Simulation summary

tungsten disulfide (#194)
functional: PBE+D3(BJ)
⟨ε<sub>∞</sub>⟩: 11.61
isotropically averaged refractive index n(λ → ∞): 3.407
lab value: refractive index = 2.44 (layered, uniaxial, at 1550 nm, along c, spectroscopic ellipsometry); WS2 (3R, R3m): electronic permittivity = 6.8 (along c, from reflectance at 0.83 um, at liquid-nitrogen temperature)

TiVGe<sub>2</sub>Si<sub>2</sub> (#3), 2 + 2 superlattice
functional: r2SCAN meta-GGA
formation energy per atom: -0.33 eV atom⁻¹